lutetium(III) telluride in R-3 / DFT-HSE06 / calculated lowest direct bandgap: 1.82 eV
Hf-Os compound Hf3Os in Pm-3m / DFT-PBE / enthalpy of formation: 0.0 eV atom⁻¹
aluminum nitride in Aem2 / DFT-r2SCAN / calculated lowest direct bandgap: 3.98 eV; vs experimental value: AlN (F-43m): smallest direct gap 5.93 eV (film, spectroscopic ellipsometry)
antifluorite K2Se in Fm-3m / r2SCAN+rVV10 / enthalpy of formation: -1.3 eV atom⁻¹; vs experimental value: formation enthalpy -395 kJ/mol (298 K)
lithium lead chloride Li5Pb2Cl13 in P-1, gap: HSE06, wavelength: 589, thickness: 500 / r2SCAN with spin-orbit coupling, by independent particles and with the shift to HSE06's gap / spread in the absorption edge across light polarizations with SOC: 0.19 eV / absorption coefficient at 589 nm with SOC: 0.00 per μm / upper limit of solar power conversion efficiency (PCE) for a 500 nm film with SOC included: 13.0 % / ion-clamped dielectric constant (independent-particle approximation, SOC included): 3.75
SnSe, doped with 10^20.3 cm⁻³ Na, grown at 700 °C with anion share 1 / r2SCAN / base-10 logarithm of the hole concentration per cm³: 20.50 / acceptor level E_A: 0.00104 eV / μ − μ_sat: -0.146 eV
ThTeCl2 in P2_1/m / DFT-HSE06 / calculated lowest direct bandgap: 2.41 eV
strontium rhodium boride Sr2Rh5B4 in Fmmm / DFT-r2SCAN / enthalpy of formation: -0.6 eV atom⁻¹
BaSrP2O7 in P21 / r2SCAN+rVV10 / ρ_calc: 3.92 g/cm^3 / cohesive energy: 5.87 eV atom⁻¹
Ba-Cu compound BaCu2 in P6/mmm / DFT-r2SCAN / ρ_calc: 5.96 g/cm^3 / energy above the convex hull of competing phases: 39 meV per atom / cohesive energy: 3.26 eV atom⁻¹ / density of states at the Fermi energy: 0.44 per eV per atom
Ni2Pt4Al2H in Pm / DFT-r2SCAN / enthalpy of formation: -0.5 eV atom⁻¹
Si(111) surface strained by −3% with CH3 groups, F atoms and H atoms each occupying one third of the sites / DFT-PBEsol / grafting energy: -0.202 eV per site
calcium samarium palladium antimonide CaSm4Pd2Sb in I4/mcm / DFT-r2SCAN (remark: 4f moments left out) / total magnetic moment per atom: 0.0 μB per atom
Ir(111) with a surface layer of Ir3Cu (T = 250 °C, strain = +1%) / RPBE harmonic vibrations / CO–metal stretching vibration frequency in the atop geometry: 520 cm^-1 / C–O stretching frequency of atop CO: 2033 cm^-1
La2SbO2 in I4/mmm / DFT-r2SCAN / total magnetic moment per atom: 0.0 μB per atom
cation-first junction between Ga2In2AsSb3 and underlying InAs held at −0.5% strain / DFT-PBEsol / magnitude of the barrier strain: 2.39 %